## FeCo$_2$Rh (space group I$\bar{4}$m2)
HSE06 hybrid DFT results
calculated band gap: 0.00 eV

## NaCaSb (space group F$\bar{4}$3m)
DFT (PBEsol) results
calculated band gap: 1.58 eV

## Hf$_6$ZrTiN$_2$ (space group I4/mmm)
HSE06 hybrid DFT results
calculated band gap: 0.00 eV

## CaPdO$_3$ (space group P6$_3$mc), at the lattice parameters of CaNiO$_3$
evGW0@r²SCAN results
calculated band gap: 3.19 eV

## AgCuS (space group Pnma)
r2SCAN meta-GGA results
calculated band gap: 0.64 eV
observed: AgCuS (room-temperature orthorhombic (beta), Cmc21): band gap 1.25 eV (powder, 300 K, diffuse reflectance)

## Ba$_2$PbO$_2$S$_2$ (space group P2$_1$/m)
GW (G₀W₀@r²SCAN) results
calculated band gap: 2.52 eV

## K$_2$Li$_4$SbAs (space group Pmm2), (001)-plane biaxial strain: +1.5%
DD-r²SCANH results
calculated band gap: 1.83 eV

## MgPbZnSe3 (space group P63mc), at 6 GPa
DSH results
calculated band gap: 1.74 eV

## Ti$_4$MnAu$_3$ (space group P4/mmm), at the lattice parameters of Ti$_4$MnCu$_3$
r²SCAN+rVV10 results
calculated band gap: 0.00 eV

## TiW$_2$MoCo$_8$ (space group P3m1)
v2-sregTM results
calculated band gap: 0.00 eV

## Ti2ZnBr4 (space group C2/m), on the lattice of Ti2HgBr4
r²SCAN+rVV10 results
calculated band gap: 0.24 eV

## PbBi$_2$S$_4$ (space group R$\bar{3}$m), (0001)-plane biaxial strain: -2%
GW (G₀W₀@r²SCAN) results
calculated band gap: 1.31 eV

## AuPbBi (space group P3m1), (0001)-plane biaxial strain: -1%
r2SCAN meta-GGA results
calculated band gap: 0.00 eV

## Ni3Ge4 (space group R-3m)
r2SCAN meta-GGA results
calculated band gap: 0.00 eV

## V$_2$AgO$_6$ (space group P$\bar{1}$), at 8 GPa
r2SCAN meta-GGA results
calculated band gap: 0.00 eV

## Pt$_2$Sn$_5$ (space group R$\bar{3}$m)
r2SCAN meta-GGA results
calculated band gap: 0.00 eV

## Co$_5$Ga$_6$ (space group Immm), +2% uniaxial deformation along [100]
DFT (PBEsol) results
calculated band gap: 0.00 eV

## ScV$_2$O$_6$ (space group C2/m)
BEEF-vdW results
calculated band gap: 0.00 eV

## BaLaBS4 (space group C2/m)
vdW-DF-C09 results
calculated band gap: 1.97 eV

## Hf$_2$TiSe$_6$ (space group C2/m), under uniaxial strain of +1% in the [010] direction, other dimensions fixed
HSE06+D3 results
calculated band gap: 0.70 eV

## GaNF (space group C2/m)
r²SCAN0 results
calculated band gap: 4.81 eV

## BS (space group P63/mmc)
HSE06 hybrid DFT results
calculated band gap: 0.00 eV
observed: BS (rhombohedral layered r-BS, R-3m): band gap 3.1 eV (powder, 300 K, UV-visible absorption spectroscopy)

## SrFeBi2O6 (space group R3), +3% uniaxial strain along [0001]
B1WC results
remark: doubtful: the step to a band edge, which was taken from another method's bands, may not hold here
calculated band gap: 0.51 eV

## Sb$_4$Te$_3$ (space group R$\bar{3}$m), biaxially strained by -2.25% in the (0001) plane, cell otherwise fixed
HSE06+D3(BJ) results
calculated band gap: 0.00 eV